According to DFT-LDA, NaBiO3 (sodium bismuthate) (space group R3c) has a mean atomic volume of 13 Å^3/atom. Experiment gives NaBiO3 (R-3) a volume of 14.31 Å³/atom (diffraction).

At the PBE+U level, Mn5 Na7 O12 (space group C2) shows a mean atomic volume of 11 Å^3/atom.

At the GGA-PBE level, Ga2 In1 O6 Y1 (space group Cm) (+1.2% uniaxial strain parallel to [100]) shows a cell parameter a of 12.54 Å, a lattice constant b of 3.368 Å, a lattice parameter c of 6.129 Å, a theoretical density of 5.676 g/cm3, an average distance from each atom to its closest neighbor of 1.972 Å and a minimum first-shell coordination distance d_min of Ga of 1.858 Å.

According to PBE+D3(BJ), Cl2 Mo1 N2 Nb1 (space group P-6m2) has a DOS near E_F (about ±0.2 eV) of 0.831 states/eV per atom.

According to GGA-PBE, LiAlO2 (space group P41212) (+0.5% biaxial strain in the (001) plane) has an electron effective mass of 0.47 m_e.

At the SevenNet-l3i5 (machine-learned potential) level, Cs1 Lu2 Rb1 Se4 (space group P1) shows a ΔH_f of -1.7 eV/atom.

According to PW91, RbCr2O6 (space group Fd-3m) has a DOS near E_F (about ±0.4 eV) of 0.457 states/eV per atom.

At the PET-OMat-S (machine-learned potential) level, B2 MgAu ((111) biaxial strain, ε = -3%) shows a strain energy of 17.32 meV per atom and a mean in-plane stress σ_∥ (positive = tensile) of -5.308 GPa.

According to MACE-MPA-0+D3(BJ) (machine-learned potential), a 2D sheet of PtO2 (platinum dioxide) (in-plane strain: -0.8%, biaxial) has a lowest q = 0 optical phonon frequency ν_opt (minus sign if imaginary) of 484.3 cm^-1.

According to PBEsol+D3(BJ), Al2 As1 P1 (space group Cm) (lattice fixed to that of Ga2PAs) has a computed min. direct gap of 1.635 eV.

At the SevenNet-l3i5 (machine-learned potential) level, cubic perovskite lead metastannate (at p = 5 GPa) shows a G_VRH of 84.75 GPa, a polycrystalline Young's modulus (Hill) of 215.6 GPa, a C11 of 286.5 GPa, a C12 of 92.80 GPa, a C44 of 77.53 GPa and a ν_H of 0.272.

At the GGA-PBEsol level, MnS (manganese sulfide) (space group R-3m) ((0001) biaxial strain, ε = +2.4%) shows a net magnetic moment μ of 0.0 μ_B/atom.

At the PBE+U level, Gd2NCl2I (space group Pbcn) shows a ΔH_f of -2.2 eV/atom.

According to GGA-PBEsol, Ag1 Al3 (space group Pm-3m) (lattice fixed to that of CuAl3) has a C44 of 31.48 GPa, a ν_H of 0.371, a polycrystalline longitudinal sound velocity of 6.152 km s⁻¹, an isotropic aggregate V_S of 2.787 km s⁻¹ and a θ_D from elastic constants of 380.9 K.

At the GFN1-xTB (tight binding) level, a 2D sheet of WS2 (tungsten disulfide) (in-plane strain: +0.5%, biaxial) shows an electron effective mass of 0.38 m_e.

At the GGA-PBEsol level, Cu3Zn2Al5 (space group Cm) (-1.2% uniaxial strain along [001]) shows a maximum first-shell Zn–neighbour separation r_max of 2.761 Å and an average transverse strain of 0.447 %.

According to GGA-PBE, wurtzite boron phosphide (+1% biaxial strain in (0001), no Poisson relaxation) (remark: doubtful) has an electron effective mass of 0.32 m_e. In experiments on unstrained BP (zincblende, F-43m), the electron mass is 0.67 m_e (300 K).

According to DFT-LDA, TiTaNbRu3 (space group Amm2) (-3.6% biaxial strain in the (010) plane) has a DOS near E_F (about ±0.2 eV) of 0.855 states/eV per atom.

At the r²SCAN level, Al3 Cu1 Ti2 (space group Cm) shows a mean atomic volume of 15 Å^3/atom.

According to PET-MAD-S 1.6+D3(BJ) (machine-learned potential), Hf1 S1 Se3 Sn1 (space group P3m1) has a mean atomic volume of 25 Å^3/atom.

At the r²SCAN+SOC level, Cd3Zn3S5Se (space group Pmm2) shows a computed bandgap of 0.0 eV.

According to r²SCAN, O6 Pb2 Ta1 Ti1 (space group Fm-3m) (remark: doubtful: it includes the strain energy of another functional's geometry) has a ΔH_f of -2.4 eV/atom.

According to GGA-PBEsol, Ag1 Al1 Cl6 K2 (space group Fm-3m) ((001) biaxial strain, ε = -0.8%) (remark: doubtful) has a hole eff. mass (directional harmonic avg.) of 0.971 m_e.

According to GGA-PBE, Mg1 Mn2 Te3 (space group P-3m1) (remark: doubtful: the gap is so narrow that the bands may be crossed or inverted) has a computed bandgap of 0.1 eV.